First-principles data

Mg2Pd6B (space group Fm-3m) (+3% uniaxial strain along [110]) was studied in DFT-HSE06, where its computed VBM–CBM gap equals 0.00 eV. Within HSE12, NiTi2 (space group I4/mcm) is found to have a computed VBM–CBM gap of 0.00 eV. C31H27NO (space group P1) ((100) in-plane biaxial strain of -1.2%) was studied in optB88-vdW, where its computed VBM–CBM gap equals 1.97 eV. Within DFT-HSE06, ordered CdSnSb1.5P0.5 (space group C2) is found to have a computed VBM–CBM gap of 0.34 eV. Within sX-LDA, CO2 (space group P42/mnm) (at 0.5 GPa) is found to have a computed VBM–CBM gap of 7.92 eV. Within DD-r²SCANH, CS2 (space group C2/c) is found to have a computed VBM–CBM gap of 4.97 eV. In experiments on unstrained SnTe (NaCl type, Fm-3m), the band gap is 0.18 eV (at L). cubic SnTe (+0.5% axial strain in the [111] direction) was studied in mBJ, where its computed VBM–CBM gap equals 0.23 eV. In experiments on PtSbS (P213) at ambient pressure, the band gap is 0 eV (a metal, no gap). PtSbS (space group P213) (at 4 GPa) was studied in DFT-HSE06, where its computed VBM–CBM gap equals 0.00 eV. Within LDA (VWN), CoMnS2 (space group P-4m2) is found to have a computed VBM–CBM gap of 0.00 eV. Within DFT (LDA), C6H2B2Cl2Se4 (space group P-1) ((001) in-plane biaxial strain of -3%) is found to have a computed VBM–CBM gap of 2.69 eV. Within HSE12s, Bi5V2O12 (space group C2/m) (↑↓↑↓ spin stacking of (110) planes) is found to have a computed VBM–CBM gap of 2.39 eV. AlAuV2 (space group I4/mmm) was studied in DFT (LDA), where its computed VBM–CBM gap equals 0.00 eV. Within DFT-PBEsol, NiCo2Fe5 (space group Cmm2) (+2% axial strain in the [100] direction) is found to have a computed VBM–CBM gap of 0.00 eV. Within TPSS, NbTe (space group P63/mmc) ((11-20) in-plane biaxial strain of +2%, no out-of-plane cell relaxation) is found to have a computed VBM–CBM gap of 0.00 eV. Within DFT-HSE06, ZnPd3Sr2Ge4 (space group P-4m2) (-0.5% axial strain in the [001] direction) is found to have a computed VBM–CBM gap of 0.00 eV. Within r²SCAN+rVV10, Hf6HgBi2 (space group P-62m) (on the lattice of Hf6ZnBi2) is found to have a computed VBM–CBM gap of 0.00 eV.